How well do first-principles methods describe EuOI (P4/nmm)?

### Lattice constant a
| source | value | notes |
|---|---|---|
| rev-vdW-DF2 | 4.003 Å | calculated |
| rVV10 | 4.033 Å | calculated |
| measured | 3.993 Å | PbFCl type |

### Volume
| source | value | notes |
|---|---|---|
| r²SCAN | 25.76 Å³/atom | calculated |
| rVV10 | 25.07 Å³/atom | calculated |
| r2SCAN+rVV10 | 24.47 Å³/atom | calculated |
| rev-vdW-DF2 | 24.44 Å³/atom | calculated |
| r2SCAN+D3(BJ) | 24.6 Å³/atom | calculated |
| measured | 24.41 Å³/atom | diffraction |

### Lattice constant c
| source | value | notes |
|---|---|---|
| rev-vdW-DF2 | 9.152 Å | calculated |
| rVV10 | 9.246 Å | calculated |
| measured | 9.186 Å | PbFCl type |